Computed values

W-Ru-Rh-Pt compound WRuRhPt (space group No. 47) by PET-OMAD-S (machine-learned potential) -> cell volume per atom 14 Å³/atom
Ca4AsSbO (space group I4mm), -0.8% biaxial strain in the (100) plane by MACE-MPA-0 (machine-learned potential) -> cell volume per atom 25 Å³/atom
Cs2AgPBr6 (space group Fm-3m) by DFT (r2SCAN) -> cell volume per atom 32 Å³/atom
Cu2InAlSeS3 (space group P1) by DFT-LDA -> cell volume per atom 20 Å³/atom
Sc-Ir-Ag compound Sc2IrAg (space group No. 123) by hybrid DFT (HSE06) -> cell volume per atom 18 Å³/atom
Nb-Cu-Ag compound Nb4CuAg (space group No. 99) by vdW-DF3-opt1 -> cell volume per atom 17 Å³/atom
chalcopyrite AgInSe2 (space group I-42d) by hybrid DFT (HSE06) -> cell volume per atom 28 Å³/atom [experimental value: volume 27.27 Å³/atom (diffraction)]
Zr-Ru-Rh compound Zr2RuRh (space group No. 225) by SG4 -> cell volume per atom 17 Å³/atom
magnesium titanium selenide Mg2TiSe4 (space group No. 227), at 1.5 GPa by r²SCAN+D3(BJ) -> cell volume per atom 23 Å³/atom
AgIn2AlF6 (space group Fm-3m) by DFT (r2SCAN) -> cell volume per atom 15 Å³/atom
titanium copper indium carbide Ti4CuInC2 (space group No. 187) by DFT (r2SCAN) -> cell volume per atom 14 Å³/atom
sodium thorium phosphide Na2ThP2 (space group No. 164) by DFT (PBEsol) -> cell volume per atom 24 Å³/atom
sodium gallium oxide NaGaO2 (space group No. 166), ε_biax = +3% in the (0001) plane by DFT (r2SCAN) -> cell volume per atom 11 Å³/atom [experimental value: unstrained NaGaO2 (Pna21): volume 13.12 Å³/atom (diffraction)]
VGeO4 (space group No. 82) by PET-OMat-S (machine-learned potential) -> cell volume per atom 19 Å³/atom
beta-brass (CuZn) (space group Pm-3m) by DFT (PBEsol) -> cell volume per atom 12 Å³/atom [experimental value: volume 12.77 Å³/atom (diffraction)]
Rh3Pt3Au2Zn4 (space group I4/mmm), -0.8% uniaxial strain along [001] by DFT (r2SCAN) -> cell volume per atom 14 Å³/atom